Computed values

Crystal & Space group & Case & Method & Result & experiment \\
\hline
Tl2BiSbS4 & Cm & - & r²SCAN & theoretical smallest direct gap 0.67 eV & - \\
thallium gold chloride TlAuCl$_{4}$ & C2/c & - & r²SCAN & optical dielectric constant 4.18 & - \\
YBr$_{4}$O(ClO$_{2}$) & Pc & - & r2SCAN+rVV10 & volume 23.1 Å3/atom & - \\
Nb$_{3}$As$_{2}$Se$_{5}$ & I$\bar{4}$3m & - & HSE & theoretical E$_{gap}$ 1.36 eV & - \\
Na$_{3}$PO$_{4}$ & P2$_{1}$/m & - & r²SCAN & volume 13.2 Å3/atom & - \\
NbZn$_{2}$Ga intermetallic & P4/mmm & - & GGA-PBEsol & resistivity of a square wire of width 8 nm at 300 K 26.6 μΩ·cm & - \\
K3BN2 & Pnnm & - & r2SCAN+rVV10 & volume 18.4 Å3/atom & - \\
rubidium lead antimonide RbPbSb & Imm2 & temperature: 600 & a constant relaxation time in r2SCAN with spin-orbit coupling & intrinsic (undoped) thermoelectric power at 600 K 119 uV/K & - \\
TeBr2Cl2 & I-42m & - & r2SCAN+rVV10 with independent particles and HSE06's gap & ε$_{∞}$ (IPA) 4.87; V-number 9.8; polarization-dependent absorption edge shift 0.04 eV; α(589 nm) 0.00 per μm & - \\
NbI$_{3}$Cl$_{2}$ & Imm2 & - & r2SCAN+rVV10 & total magnetic moment per atom 0.00 Bohr magnetons per atom & - \\
KAsF6 & P3m1 & - & r2SCAN+rVV10 & frequency of the lowest Γ-point optical mode 26 cm⁻¹; maximum zone-center phonon frequency with LO-TO splitting 740 cm⁻¹ & - \\
ScP$_{3}$O$_{9}$ & R3 & - & r²SCAN & formation energy -2.67 eV/atom & - \\
cesium palladium fluoride Cs$_{2}$PdF$_{6}$ & Fm$\bar{3}$m & - & r²SCAN & theoretical density 4.42 g/cc; formation energy ΔE$_{cp}$ relative to the most competing phases -70 meV atom⁻¹; atomization energy per atom 3.55 eV/atom & - \\
rubidium zinc sulfide Rb$_{2}$ZnS$_{2}$ & Ibam & - & r2SCAN+rVV10, with polar phonons by Feynman's polaron & electron large-polaron effective mass 0.394 mₑ & - \\
Ti3B2 & P4/mbm & - & r²SCAN & max. atomic moment 0.87 μ_B; net magnetization 0.00 T; Fermi-level spin polarization magnitude 0.0 %; min(E$_{non}$-FM) − E$_{FM}$ -9 meV per magnetic atom & - \\
CsPbSn$_{4}$ intermetallic & P6/mmm & - & r2SCAN+rVV10 & theoretical density 6.67 g/cc; electronic DOS g(E$_{F}$) 0.47 per eV per atom & - \\
Li$_{2}$IrPt intermetallic & P$\bar{6}$m2 & - & r2SCAN+rVV10, from the Fermi surface & average unscreened plasma frequency 6.92 eV & - \\
Na2S & P4/nmm & - & r²SCAN & formation energy -1.20 eV/atom & Na2S (cubic, Fm-3m): formation enthalpy -372 kJ/mol (298 K) \\
Zr$_{2}$TaCN$_{2}$ & R3m & - & r²SCAN & theoretical density 9.35 g/cc; atomization energy per atom 7.42 eV/atom; electronic DOS g(E$_{F}$) 0.24 per eV per atom & - \\
lithium niobium selenide LiNb$_{2}$Se$_{4}$ & Pnnm & - & r2SCAN+D4 & theoretical E$_{gap}$ 0.00 eV & - \\
potassium niobium tungsten oxide KNbWO$_{6}$ & R3m & - & r²SCAN & volume 13.5 Å3/atom & - \\
GaPO4 & I-4 & - & r²SCAN & optical dielectric constant 2.36; frequency of the lowest Γ-point optical mode 139 cm⁻¹; maximum zone-center phonon frequency with LO-TO splitting 1178 cm⁻¹ & GaPO4 (P3121): electronic permittivity 2.57 (optical) \\
strontium chloride Sr$_{2}$Cl & P$\bar{3}$m1 & - & r²SCAN & max. atomic moment 0.12 μ_B; net magnetization 0.10 T; Fermi-level spin polarization magnitude 67 %; min(E$_{non}$-FM) − E$_{FM}$ 125.1 meV per magnetic atom & - \\
PtCuInSn intermetallic & P3m1 & - & GGA-PBEsol & ρ$_{ph}$(300 K) along the most conductive axis 8.02 μΩ·cm; ratio of the resistivity along the least conductive direction to that along the most conductive 2.11; Ziman resistivity ρ$_{e}$-ph at T = 77 K 2.00 μΩ·cm; temperature coefficient of resistivity (TCR) due to electron-phonon scattering at 300 K 0.345 % per K; Drude relaxation time at 300 K 9.5 fs; Drude plasma frequency ω$_{p}$ from PBEsol 7.28 eV & - \\